DFT results

Q: What does DD-RSH-CAM give for Al2 Cd1 Se1 Te3 (P1) (ε = +3% along [010], all other strain components zero)?
A: The theoretical direct gap Eg,dir is 2.637 eV.

Q: What does r2SCAN give for Mg3 S2 Se4 Zn3 (Cm) (keeping the Cd3Zn3S2Se4 lattice)?
A: The theoretical direct gap Eg,dir is 2.345 eV.

Task: estimate the DD-r2SCANH result for Cl6 Ga1 In2 Rb1 (R3) (keeping the RbScIn2Cl6 lattice).
Answer: theoretical direct gap Eg,dir 5.179 eV

Q: What does LDA give for Ba2 Ga1 O6 V1 (Fm-3m)?
A: The theoretical direct gap Eg,dir is 1.644 eV.

Task: estimate the HSEsol result for Ba2 Ca1 S3 (Immm).
Answer: theoretical direct gap Eg,dir 3.146 eV

Q: What does HSE06 give for Ga2 In1 N3 (I-4m2) (uniaxial strain ε = +1.5% along [001])?
A: The theoretical direct gap Eg,dir is 1.755 eV.

Q: What does mTASK give for Rb2 Te5 (C2/m)?
A: The theoretical direct gap Eg,dir is 1.303 eV.

Task: estimate the BEEF-vdW result for Be3 Hg1 S3 Se1 (R3m) (remark: doubtful: the gap is so narrow that the bands may be crossed or inverted).
Answer: theoretical direct gap Eg,dir 0.074 eV

Task: estimate the vdW-DF3-opt1 result for Al1 As5 Ga2 In2 (I-4m2) (biaxial ε∥ = -1.6%, (001) plane) (remark: doubtful: the gap is so narrow that the bands may be crossed or inverted).
Answer: theoretical direct gap Eg,dir 0.113 eV

Q: What does PBEsol give for Ca2 O6 Ti1 Zr1 (C2/m)?
A: The theoretical direct gap Eg,dir is 2.835 eV.

Task: estimate the HSE06 result for ZrPtSn (F-43m) (+3% uniaxial strain along [001], other dimensions held).
Answer: theoretical direct gap Eg,dir 2.058 eV, energy relative to the unstrained structure 13.04 meV/atom and uniaxial tensile stress (negative in compression) 6.439 GPa

Q: What does PBEsol give for Cd3ZnSeTe3 (R3m) (-1.5% biaxial strain in the (10-10) plane)?
A: The theoretical direct gap Eg,dir is 0.365 eV.

Q: What does MGGAC give for RuGa2 (Fddd)?
A: The theoretical direct gap Eg,dir is 1.094 eV.

Task: estimate the HSE06 result for CsRb2Au3Bi2 (R-3m).
Answer: theoretical direct gap Eg,dir 1.571 eV and orientationally averaged effective hole mass (harmonic average) 0.389 m0

Q: What does DD-RSH-CAM give for Ag4 Br5 Na1 (I4/mmm) (biaxial ε∥ = +0.8%, (001) plane)?
A: The theoretical direct gap Eg,dir is 4.565 eV.

Q: What does HSE06 give for lithium peroxide (P-62m) (external pressure of 6 GPa)?
A: The theoretical direct gap Eg,dir is 5.146 eV.
Experiment gives LiO (P63/mmc) at ambient pressure an optical gap of 3.0 eV (powder, 295 K, UV/Vis diffuse reflectance).

Task: estimate the HSE06 result for InAlN2 (I-42d) (-0.5% uniaxial strain along [001]).
Answer: theoretical direct gap Eg,dir 2.542 eV
Experiment gives Al0.5In0.5N (alloy, wurtzite, P63mc) an optical gap of 2.56 eV (film, sputtered on sapphire, degenerate n-type 10^20-10^21 cm-3, Burstein-Moss shifted).

Q: What does evGW0@r2SCAN give for cadmium orthogermanate (I-42m)?
A: The theoretical direct gap Eg,dir is 3.520 eV.

Q: What does HSE06 give for ordered Cs0.6Li0.4Cl (Imm2)?
A: The theoretical direct gap Eg,dir is 6.419 eV.

Q: What does SCAN+rVV10 give for sulfur (Cmcm)?
A: The theoretical direct gap Eg,dir is 1.303 eV.

Task: estimate the HSE06 result for Al2 Ga1 In1 P4 (Cm) (biaxial ε∥ = -4.5%, (001) plane).
Answer: theoretical direct gap Eg,dir 2.182 eV

Task: estimate the DD-RSH-CAM result for Mg3Cd3Se5Te (P3m1) (-1.6% uniaxial strain along [0001]).
Answer: theoretical direct gap Eg,dir 1.967 eV

Task: estimate the DD-RSH-CAM result for ordered Mg0.5Zn0.5Se (P-4m2) (biaxial ε∥ = +2.25%, (001) plane).
Answer: theoretical direct gap Eg,dir 3.224 eV

Q: What does HSE06 give for Al1 As1 In1 P1 (Pmc21)?
A: The theoretical direct gap Eg,dir is 1.930 eV.